Computed values

TiPdPb (space group F-43m)
functional: LDA
average volume per atom: 19.5 Å3/atom

SeS2 (space group R-3m)
functional: TASK
calculated lowest direct bandgap: 1.454 eV

cubic perovskite BaNbO3 (space group Pm-3m), -0.5% biaxial strain in the (111) plane
functional: PET-MAD-S 1.6 (machine-learned potential)
average volume per atom: 13.7 Å3/atom
measured: unstrained BaNbO3 (Pm-3m): volume = 13.18 Å³/atom (diffraction)

monoclinic AlPRb (space group No. 12)
functional: HSE06
calculated lowest direct bandgap: 1.668 eV
directionally averaged hole effective mass (harmonic mean): 0.475 m₀

rhombohedral CoPtSi2W2 (space group No. 166)
functional: MACE-MPA-0 (machine-learned potential)
remark: doubtful: it relaxed to a cell whose proportions differ from the given one's by over 8%
average volume per atom: 15.9 Å3/atom

trigonal CrO6RbTe (space group No. 149), under an applied pressure of 5 GPa
functional: M06-2X
largest on-site spin moment: 1.403 Bohr magnetons

kesterite Cu2ZnSiS4 (space group I-4), on the lattice of Cu2ZnGeS4
functional: r2SCAN+D3(BJ)
directionally averaged hole effective mass (harmonic mean): 1.112 m₀

tetragonal BeCu2Te4Ti (space group No. 82)
functional: PET-MAD-S 1.6 (machine-learned potential)
average volume per atom: 26.1 Å3/atom

orthorhombic IrPt3W4 (space group No. 42)
functional: SG4
average volume per atom: 15.0 Å3/atom

trigonal Cd2MgSSe2 (space group No. 164)
functional: PET-OMAD-S (machine-learned potential)
remark: without LO-TO splitting
ω_max(Γ): 269 cm^-1

tetragonal CeIn3Sc2 (space group No. 123), in the CeY2In3 lattice
functional: PBEsol+U+SOC
magnetic moment: 0.15 Bohr magnetons per atom

tetragonal Cd4HgSe5 (space group No. 82)
functional: evGW0@r2SCAN
calculated lowest direct bandgap: 1.068 eV

ErAgTe2 (space group P-421m), at 4 GPa
functional: HSE06
average volume per atom: 27.2 Å3/atom

B8 BaO
functional: r2SCAN
incompressibility: 75 GPa
measured: BaO (halite, Fm-3m): bulk modulus = 66.2 GPa (isothermal)

tetragonal FePd4 (space group No. 87), parallel magnetic moments
functional: AM05
average volume per atom: 14.0 Å3/atom

monoclinic CaFeOTe (space group No. 11), +2% biaxial (001) strain at constant perpendicular cell length
functional: HSE06
largest on-site spin moment: 3.542 Bohr magnetons